When NiO (Fm-3m) is measured, the ordered moment is 1.698 μB (for Ni, 300 K, neutron powder diffraction). HSE06 predicts that NiO (No. 225) (remark: not the ground state) has a largest atomic spin magnetic moment of 1.742 μB.
HSEsol predicts that MnCd3O4 (Pmmm) (on the lattice of MgCd3O4) has a largest atomic spin magnetic moment of 4.451 μB.
HSE06 predicts that LiSrCuF6 (No. 149) (+0.75% uniaxial strain along [1-100]) has a largest atomic spin magnetic moment of 1.313 μB, an E(ε) − E(0) of 0.140 meV atom⁻¹ and a uniaxial stress (tension positive) of 0.444 GPa.
PBEsol predicts that CaFeOTe (No. 11) (remark: doubtful: differences from other cells or methods may come from unequal k-meshes, smearings or other settings) has a largest atomic spin magnetic moment of 2.904 μB.
mTASK gives CuF3 (C2/m) (-2.4% biaxial strain in the (001) plane, other dimensions held) a largest atomic spin magnetic moment of 1.115 μB.
LDA gives VSeBr (No. 11) (at 4 GPa) (remark: doubtful: it relaxed to a cell whose proportions differ from the given one's by over 8%) a largest atomic spin magnetic moment of 0.000 μB.
HSE06 predicts that BaSrIrNiO6 (No. 216) has a largest atomic spin magnetic moment of 1.793 μB.
PBEsol+SOC predicts that Pb2Mn2S3Te (Pm) has a largest atomic spin magnetic moment of 4.046 μB and a maximum magnitude of the site-projected orbital moment of 0.021 μB.
AM05 gives WCrO4 (Immm) a largest atomic spin magnetic moment of 2.515 μB.
PBEsol+SOC predicts that GdNbO4 (No. 13) has a largest atomic spin magnetic moment of 6.741 μB and a maximum magnitude of the site-projected orbital moment of 0.015 μB.
BEEF-vdW gives rhombohedral GdOF a largest atomic spin magnetic moment of 6.760 μB.
LDA predicts that MnAl2Te4 (I-42m) has a largest atomic spin magnetic moment of 4.038 μB.
r²SCAN predicts that SrTiF5 (No. 15) (at 1.5 GPa) has a largest atomic spin magnetic moment of 0.756 μB.
r2SCAN+D3(BJ)-ATM predicts that Mg2VI6 (P-31m) has a largest atomic spin magnetic moment of 2.783 μB.
As measured, CoC2N2S2 (C2/m) has an ordered moment of 3.018 μB (for Co, 1.5 K, powder neutron diffraction). HISS gives CoC2N2S2 (No. 12) a largest atomic spin magnetic moment of 2.605 μB.
r²SCAN gives double perovskite Ba2HoSbO6 (-1.5% biaxial strain in the (001) plane) (remark: not the ground state) a largest atomic spin magnetic moment of 3.904 μB, an E(ε) − E(0) of 7.019 meV atom⁻¹ and an average of the two in-plane principal stresses (tension taken as positive) of -5.179 GPa.